Ni2Pd2Si (space group Cmmm, #65), (1+1) SL by LAK (remark: doubtful: it includes the strain energy of another functional's geometry) -> E_f -0.15 eV/atom
cubic perovskite barium zirconate by PBEsol -> E_f -3.39 eV/atom [measured: formation enthalpy -1780 kJ/mol (cubic perovskite, powder, 298.15 K, emf third-law analysis combined with binary oxide data)]
SrAuP (space group I-4m2) by LDA (remark: doubtful: it includes the strain energy of another functional's geometry) -> E_f -0.90 eV/atom
Ag2CuNiIn4 (space group P-6m2, #187), (2+2) SL by WC -> E_f 0.13 eV/atom
HfTiFe4Al2 (space group P4/mmm, #123), (1+1) SL by PBEsol -> E_f -0.45 eV/atom
Li4CaPbP2H2 (space group C2/m, #12), (2+2) SL by PBEsol -> E_f -0.51 eV/atom
W2IrPt (space group P2/m, #10), (4+4) SL by PBEsol -> E_f -0.31 eV/atom
RuC2 (space group Pmmn, #59) by TM (remark: doubtful: it relaxed to a cell whose proportions differ from the given one's by over 8%) -> E_f 0.52 eV/atom
MoWRhCo (space group Pmmm), 2 + 2 superlattice by BEEF-vdW (remark: doubtful: it includes the strain energy of another functional's geometry) -> E_f -0.02 eV/atom
tetragonal strontium molybdate by PBEsol -> E_f -2.61 eV/atom [measured: formation enthalpy -1561.1 kJ/mol (298 K)]
SrFeCoP2 (space group I-4m2) by LDA (remark: doubtful: it includes the strain energy of another functional's geometry) -> E_f -1.00 eV/atom
Lu4Sb2BiAs (space group R-3m, #166), (2+2) SL by r²SCAN -> E_f -1.25 eV/atom
ordered Ta0.5Nb0.5N (space group Pbcm, #57), (2+2) SL by RPA@r2SCAN -> E_f -1.20 eV/atom
RhSbS (space group P2_13, #198) by MACE-MPA-0 (machine-learned potential) -> E_f -0.58 eV/atom
Au2NiGa (space group I4/mmm) by LDA (remark: doubtful: it includes the strain energy of another functional's geometry) -> E_f -0.09 eV/atom
TaSbRh6 (space group P4/mmm, #123), (1+1) SL by HSE06 -> E_f -0.65 eV/atom
VZnAlGa (space group I-4m2, #119), (3+3) SL by r²SCAN -> E_f -0.17 eV/atom
LuCuSi (space group P63/mmc) by MACE-MPA-0 (machine-learned potential) -> E_f -0.66 eV/atom
Ga2B2P3Sb (space group P3m1, #156) by MACE-MPA-0 (machine-learned potential) -> E_f -0.02 eV/atom
Sc2MnFeCoAl (space group P2/m, #10), (2+2) SL by PBEsol -> E_f -0.33 eV/atom
ScTiAu2 (space group Pmm2, #25), (3+3) SL by r²SCAN (remark: doubtful) -> E_f -0.65 eV/atom
BaSrZr2As4 (space group P-3m1, #164), (2+2) SL by HSE06 (remark: doubtful: it includes the strain energy of another functional's geometry) -> E_f -1.31 eV/atom
CuAu-type copper indium sulfide by PBEsol+D3(BJ) -> E_f -0.55 eV/atom [measured: CuInS2 (I-42d): formation enthalpy -222 kJ/mol, or -0.574 eV per atom (give or take 0.034, from 902 to 1,110 K, by Knudsen-cell mass spectrometry)]
Ir2Co3Ni3 (space group Pmm2), 1 + 1 superlattice by TM (remark: doubtful: it includes the strain energy of another functional's geometry) -> E_f 0.03 eV/atom
MgAu2Al (space group P6_3/mmc, #194) by PET-OMAD-S (machine-learned potential) -> E_f -0.53 eV/atom
CuAgAl2O4 (space group R-3m, #166), (1+1) SL by optB86b-vdW (remark: doubtful: it includes the strain energy of another functional's geometry) -> E_f -2.23 eV/atom
Hf3Si (space group Pm-3n, #223) by PBEsol -> E_f -0.28 eV/atom
Ni2C (space group P63/mmc) by RPA@r2SCAN -> E_f 0.35 eV/atom
SnSi2Ge2C (space group Pc, #7), (2+2) SL by r²SCAN -> E_f 0.34 eV/atom
Sc4Os3Ru3Co2 (space group R-3m, #166), (2+2) SL by MACE-MPA-0 (machine-learned potential) -> E_f -0.35 eV/atom
Ni4SnBiSb2 (space group Pmm2, #25), (2+2) SL by PBEsol -> E_f -0.14 eV/atom
Ti6NbMoCu4 (space group Pmmm, #47), (1+1) SL by PBEsol -> E_f -0.06 eV/atom